Formula & Space group & System & observed & Method & Calculated band-gap energy [eV] \\
\hline
monoclinic Sr$_{2}$HfPtO$_{6}$ & C2/m & under biaxial strain of +3% in the (001) plane, other dimensions fixed & - & SOGGA11-X & 5.6 \\
A15 Nb$_{3}$Sn & - & -2% strain applied along the [111] axis & unstrained Nb3Sn (A15, Pm-3n): band gap 0 eV (a metal, no gap) & rSCAN & 0.0 \\
orthorhombic Co$_{2}$Ni$_{3}$Ru$_{3}$ & Immm & - & - & HSE06 & 0.0 \\
tetragonal ZrNi$_{2}$Si$_{2}$ & I4/mmm & P = 5 GPa & - & PBEsol & 0.0 \\
AgGaGeO4 & I-4 & - & - & PBEsol & 0.9 \\
monoclinic ordered WS$_{1.5}$Te$_{0.5}$ & Pm & - & - & HISS+SOC & 1.3 \\
cubic WMnNiAl & F-43m & under +3% shear between [001] and [110] & - & HSE06 & 0.0 \\
CrB-type NbB & Cmcm & under biaxial strain of -0.8% in the (001) plane & unstrained NbB (B_f, Cmcm): band gap 0 eV (a metal, no gap) & HSE06 & 0.0 \\
orthorhombic ordered Ga$_{0.75}$Al$_{0.25}$P$_{0.25}$As$_{0.75}$ & Pmm2 & under biaxial strain of +0.5% in the (001) plane & - & revM06 & 3.2 \\
trigonal Hf$_{3}$NbAl$_{2}$ & P-3m1 & - & - & PBEsol & 0.0 \\
ScPt2Si2 & C2/m & - & - & r²SCAN+SOC & 0.0 \\
wurtzite BN & - & under biaxial strain of -1% in the (11-20) plane & unstrained BN (P63/mmc): optical gap 5.96 eV (deep-UV photoluminescence) & revM11 & 11.9 \\